First-principles data

| formula | symmetry | theory | result | lab value |
|---|---|---|---|---|
| C2CaK2O6 | R-3m | RPBE | bulk modulus 28 GPa | bulk modulus 46.9 GPa (single crystal, 295 K, single-crystal and powder synchrotron XRD in a diamond anvil cell) |
| Ca2MgSi2O7 (dicalcium magnesium disilicate) | P-421m | B3LYP | elastic constant C33 154 GPa; elastic constant C44 20.0 GPa; elastic constant C66 64.4 GPa | C33 151 GPa (295 K, piezoelectric resonance), C44 30 GPa (295 K, piezoelectric resonance), C66 54 GPa (295 K, piezoelectric resonance) |
| F6GdK3 | P21/c | BLYP | lattice constant a 6.500 Å; lattice constant b 6.733 Å; lattice constant c 11.284 Å; cell angle β 124.17 degrees | a = 6.376, b = 6.592 Å (single crystal, single-crystal X-ray diffraction, on the paper's own axes) |
| WCl4 (tungsten tetrachloride) | C2/m | optB86b-vdW | net moment 0.00 μB per atom | - |